Calculated properties

DFT (r2SCAN) gives Ge<sub>23</sub>WN<sub>32</sub> [R-3m] an E<sub>f</sub> of -0.03 eV/atom. r²SCAN+rVV10 predicts that TiGeSe<sub>3</sub> [Fddd] has a G of 28 GPa and a modulus of elasticity of 67 GPa. DFT (r2SCAN) gives MnTaSb [F-43m] a G of 79 GPa and a modulus of elasticity of 200 GPa. r²SCAN+rVV10 gives a neutral Ca vacancy in CaIr2B2 [Fddd] a vacancy-induced change in total magnetic moment of 0.00 Bohr magnetons. DFT (r2SCAN) gives the (11-2) surface of Ni3Pd7 [C2/m] an E<sub>ad</sub> of H using r²SCAN of -0.50 eV, an E<sub>ad</sub> of O using r²SCAN of 0.48 eV and a r²SCAN adsorption energy difference ΔE_H* − ΔE_O* of -0.98 eV. DFT (r2SCAN) gives a (0001)-oriented AgIn<sub>5</sub>Hf<sub>2</sub>B<sub>8</sub>O<sub>24</sub> surface [P6<sub>3</sub>/m] a specific surface energy of 0.45 J/m2. DFT (r2SCAN) gives InMn<sub>2</sub>N [P6<sub>3</sub>/mmc] a bulk elastic modulus of 84 GPa. DFT (r2SCAN) gives AgZr<sub>4</sub>Se<sub>2</sub> [I4/mmm] a density of 6.86 g/cm^3, a formation energy with respect to competing phases of 119 meV/atom, a cohesive energy per atom of 5.20 eV/atom and a density of states at the Fermi energy of 0.60 per eV per atom. DFT (r2SCAN) gives Lu<sub>2</sub>O<sub>2</sub>Te [Pnma] a density of 9.12 g/cm^3, a formation energy with respect to competing phases of -72 meV/atom and a cohesive energy per atom of 6.49 eV/atom. r²SCAN+U predicts that CoBiO<sub>4</sub> [I4<sub>1</sub>md] has a maximum on-site magnetic moment of 3.02 Bohr magnetons and a magnetization of 0.00 T. r²SCAN+rVV10 gives Tl<sub>3</sub>InP<sub>4</sub>O<sub>16</sub> [P2/m] a magnetic moment of 0.00 μB per atom. DFT (r2SCAN) gives VSr<sub>3</sub>O<sub>5</sub> [P42<sub>1</sub>2] (remark: the magnetic order is undecided) a maximum on-site magnetic moment of 0.67 Bohr magnetons, a magnetization of 0.08 T and an energetic preference for ferromagnetism over the lowest-lying alternative ordering of 0.0 meV per magnetic atom. DFT (r2SCAN) predicts that CdMg<sub>11</sub>Sb<sub>6</sub>N<sub>18</sub> [P1] has a calculated E<sub>gap</sub> with SO coupling of 1.75 eV. hybrid DFT (HSE06) gives AgCuBeSiTe4 [I-4] an E<sub>f</sub> of -0.27 eV/atom. DFT (PBEsol) predicts that BaO [P6<sub>3</sub>/mmc] has a cell volume per atom of 20.3 Å3/atom. DFT (r2SCAN) predicts that spinel Rh<sub>2</sub>MgO<sub>4</sub> [Fd-3m] has a cell volume per atom of 11.1 Å3/atom. Measurements on it find a volume of 11.08 Å³/atom (diffraction). an estimate of Ce³⁺'s light (PBEsol ΔSCF and a learned potential's force constants, scaled to measurement) gives Lu<sub>2</sub>SrO<sub>4</sub> [Pnma] an estimated Ce³⁺ 5d→4f emission energy of 2.40 eV. r²SCAN+rVV10 predicts that AgLa<sub>2</sub>CsTe<sub>4</sub> [Cmcm] has a G of 15 GPa and a modulus of elasticity of 40 GPa. DFT (r2SCAN) gives W<sub>3</sub>TaLiTe<sub>2</sub>S<sub>6</sub> [P6<sub>3</sub>/mmc] (face: (0 0 1)) an average surface energy of the equilibrium crystal shape of 0.38 J/m2, a flatness of the equilibrium crystal shape of 5.79, a particle elongation (Gibbs–Wulff construction) of 1 and a formation energy at a particle size of 5 nm of -0.779 eV/atom. RPBE gives a (100)-oriented GaCd<sub>2</sub>Cu<sub>3</sub> surface [P4<sub>1</sub>32] (remark: on (100), next to Cu and Ga) a final-state energy E<sub>FS</sub> for H<sub>2</sub> dissociation (adjacent fragments, RPBE) of 0.22 eV. r²SCAN+rVV10 gives the (001) surface of Ba12Ga3AlTe2O24 [Pm] an electron affinity (semilocal DFT) of 0.29 eV and a semilocal IP of 3.34 eV. DFT (r2SCAN) gives Bi<sub>2</sub>Y<sub>4</sub>O<sub>11</sub> [C2] a magnetic moment of 0.00 μB per atom. DFT (r2SCAN) predicts that Ni<sub>2</sub>Co<sub>2</sub>Mn<sub>2</sub>ScSb<sub>3</sub> [I-4m2] has a cell volume per atom of 16.1 Å3/atom. DFT (r2SCAN) gives Sn<sub>2</sub>Zn<sub>2</sub>MgLiNaS<sub>8</sub> [P-4] a G of 16 GPa and a modulus of elasticity of 43 GPa.